First-principles data

* CuMnS2 (Pmma, no. 51): r²SCAN magnetic moment 1.00 μ_B/atom
* CaMgBiI (R-3m): r²SCAN+rVV10 average atomic basin volume of calcium from Bader analysis 15.4 Å3, average atomic basin volume of magnesium from Bader analysis 7.9 Å3, average atomic basin volume of bismuth from Bader analysis 57.2 Å3, average atomic basin volume of iodine from Bader analysis 54.9 Å3
* LaAg2In (P63/mmc, no. 194): r²SCAN minimum Ag–In interatomic distance 2.95 Å, minimum La–Ag interatomic distance 3.13 Å
* CaCoF4 (I4/mcm, no. 140): r²SCAN+U calculated smallest direct gap 4.26 eV
* KCuCrF6 (P21/c, no. 14): HSE calculated smallest direct gap 4.11 eV
* Ti8CN3 (C2/m, no. 12): r²SCAN formation energy from the elements -1.25 eV/atom
* Cu2CdSnSe3S (Cm, no. 8): HSE calculated band gap 0.74 eV
* Sr4Pd3Pt (Pmm2, no. 25): r²SCAN calculated band gap including spin-orbit coupling 0.00 eV
* 6H hexagonal perovskite Ba3SrTa2O9: r²SCAN density of states effective mass for electrons 1.8 mₑ, conduction-band effective DOS at 300 K 6e+19 per cm³, E_CB2 − E_CB1 0.07 eV, mh* 12 mₑ, density of states effective mass of holes 19 mₑ, NV (300 K) 2.1e+21 per cm³
* δ-WN: r²SCAN modulus of rigidity 175 GPa, Young modulus 459 GPa, Poisson's ratio 0.31, density 16.1 g cm⁻³, modulus of hydrostatic compression 401 GPa, universal anisotropy index (5G_V/GR + KV/KR − 6) 0.50 [observed: density 15940 kg/m³ (hexagonal), bulk modulus 342 GPa (powder, hydrostatic volume compression); WN (phase not stated): Young's modulus 390 GPa (single crystal)]
* Hf4ZrZn5 (P4/mmm, no. 123): r²SCAN ρλ figure of merit along the worst transport axis 40.8 ×10⁻¹⁶ Ω m²
* Sr2MgAg6 (P-3m1, no. 164): r²SCAN Vzz at the Sr nucleus 0.29 ×10²¹ V/m², EFG asymmetry parameter η at the Sr site 0.00, size of the Sr NMR quadrupolar coupling CQ 2.15 MHz, max. NQR freq. (Sr) 0.358 MHz, Vzz at the Mg nucleus -0.21 ×10²¹ V/m², EFG asymmetry parameter η at the Mg site 0.00
* PtCuGa (C2/m, no. 12): r²SCAN mean atomic volume 14.0 Å³/atom
* C12H12MnN10O2S2 (P21/c): r²SCAN+rVV10 E_above_hull 224 meV/atom, cohesive energy 4.85 eV/atom, density 1.72 g cm⁻³
* Mg4NiSn (Immm): r²SCAN nearest-neighbour Ni–Ni distance 2.23 Å, minimum Mg–Ni interatomic distance 2.50 Å, minimum Mg–Sn interatomic distance 2.93 Å
* Rb6AmO6 (R-3, no. 148): r²SCAN VBM offset between the two spin channels 0.95 eV, energy of the other spin channel's band edge above the conduction band minimum 1.36 eV